DFT results

PBEsol predicts that 4H-SiC in P63mc (-1.5% biaxial strain in the (0001) plane) (remark: without LO-TO splitting) has a maximum zone-center phonon frequency (no LO-TO splitting) of 922 cm^-1. In the lab, unstrained SiC (3C (zinc blende), F-43m) shows a highest zone-centre phonon of 797.5 cm⁻¹ (292 K, FTIR reflectance).
SevenNet-l3i5 (machine-learned potential) predicts that Pb2RuNbO6 in P4/mmm (remark: without LO-TO splitting) has a maximum zone-center phonon frequency (no LO-TO splitting) of 693 cm^-1.
SevenNet-l3i5+D3(BJ) (machine-learned potential) predicts that SrTiO3 in P4mm (remark: without LO-TO splitting) has a maximum zone-center phonon frequency (no LO-TO splitting) of 533 cm^-1. Experiment gives SrTiO3 (cubic perovskite, Pm-3m) a highest zone-centre phonon of 546.1 cm⁻¹ (single crystal, 300 K, FTIR reflectivity).
r2SCAN predicts that KCuH3 in I4/mcm (+3% biaxial strain in the (001) plane) (remark: without LO-TO splitting) has a maximum zone-center phonon frequency (no LO-TO splitting) of 1610 cm^-1.
PBE gives wurtzite BeS in P63mc (at 20 GPa) (remark: without LO-TO splitting) a maximum zone-center phonon frequency (no LO-TO splitting) of 720 cm^-1.
EAM (force field) predicts that CoPtW6 in Pm-3 (remark: without LO-TO splitting) has a maximum zone-center phonon frequency (no LO-TO splitting) of 293 cm^-1.
PET-MAD-S 1.6 (machine-learned potential) predicts that Mo3TaW2 in Pm (remark: without LO-TO splitting) has a maximum zone-center phonon frequency (no LO-TO splitting) of 215 cm^-1.
PBEsol predicts that cubic perovskite BaO3Ti (strained +0.75% in shear between [110] and [001]) (remark: without LO-TO splitting) has a maximum zone-center phonon frequency (no LO-TO splitting) of 470 cm^-1. In the lab, unstrained BaO3Ti (P4mm) shows a highest zone-centre phonon of 515 cm⁻¹ (single crystal, Raman).
PBE+D4 predicts that Al3PAsSb in Cm (remark: without LO-TO splitting) has a maximum zone-center phonon frequency (no LO-TO splitting) of 422 cm^-1.
PBEsol predicts that GaInP2 in P3m1 (biaxial ε_∥ = -2.4%, (0001) plane) (remark: without LO-TO splitting) has a maximum zone-center phonon frequency (no LO-TO splitting) of 363 cm^-1. Experimentally, unstrained GaInP2 (alloy, F-43m) has a highest zone-centre phonon of 372 cm⁻¹ (infrared transmission).
r2SCAN+D3(BJ) gives Al3As2BSb2 in Amm2 (remark: without LO-TO splitting) a maximum zone-center phonon frequency (no LO-TO splitting) of 504 cm^-1.
PBE predicts that W2CoNi in Pmmm (remark: without LO-TO splitting) has a maximum zone-center phonon frequency (no LO-TO splitting) of 244 cm^-1.
PBE+D3(BJ) predicts that BrPZn2 in R3m ((0001)-plane biaxial strain: +2%, cell clamped out of plane) (remark: without LO-TO splitting) has a maximum zone-center phonon frequency (no LO-TO splitting) of 351 cm^-1.
PBE+D3(BJ) predicts that 1T-HfS2 (biaxial ε_∥ = +1%, (0001) plane) (remark: without LO-TO splitting) has a maximum zone-center phonon frequency (no LO-TO splitting) of 328 cm^-1. Measurements on unstrained HfS2 (P-3m1) find a highest zone-centre phonon of 336 cm⁻¹ (single crystal, Raman scattering).
LDA predicts that Al2AsN in Pmn2_1 (remark: without LO-TO splitting) has a maximum zone-center phonon frequency (no LO-TO splitting) of 660 cm^-1.
MACE-MPA-0 (machine-learned potential) gives CrLiNbO4 in Imma (remark: doubtful: it relaxed to a cell whose proportions differ from the given one's by over 8%; without LO-TO splitting) a maximum zone-center phonon frequency (no LO-TO splitting) of 545 cm^-1.
PET-OMat-S (machine-learned potential) gives C11b NbSi2 in I4/mmm (biaxial ε_∥ = -0.5%, (001) plane) (remark: without LO-TO splitting) a maximum zone-center phonon frequency (no LO-TO splitting) of 329 cm^-1.
PET-OMat-S (machine-learned potential) gives w-BN in P63mc (remark: without LO-TO splitting) a maximum zone-center phonon frequency (no LO-TO splitting) of 1111 cm^-1. When BN (hexagonal, AA' stacking, P63/mmc) is measured, the highest zone-centre phonon is 1367 cm⁻¹ (infrared spectroscopy).
PBEsol predicts that A-La2O3 (biaxial ε_∥ = -3%, (0001) plane) (remark: without LO-TO splitting) has a maximum zone-center phonon frequency (no LO-TO splitting) of 446 cm^-1. In the lab, unstrained La2O3 (P-3m1) shows a highest zone-centre phonon of 408 cm⁻¹ (single crystal, Raman spectroscopy).
PBEsol predicts that Ca2NbO6Sc in Pmm2 (remark: without LO-TO splitting) has a maximum zone-center phonon frequency (no LO-TO splitting) of 794 cm^-1.
LDA gives Ge4SSe3 in Imma (remark: without LO-TO splitting) a maximum zone-center phonon frequency (no LO-TO splitting) of 195 cm^-1.
MACE-MPA-0 (machine-learned potential) predicts that Ni3Pd in P-6m2 (remark: without LO-TO splitting) has a maximum zone-center phonon frequency (no LO-TO splitting) of 272 cm^-1.
PBE gives IrMoO4 in Cmmm (remark: not the ground state; without LO-TO splitting) a maximum zone-center phonon frequency (no LO-TO splitting) of 662 cm^-1.
PET-MAD-S 1.6 (machine-learned potential) gives B1 InP (remark: without LO-TO splitting) a maximum zone-center phonon frequency (no LO-TO splitting) of 159 cm^-1. Experimentally, InP (zinc blende (B3), F-43m) has a highest zone-centre phonon of 306.9 cm⁻¹ (confocal micro-Raman).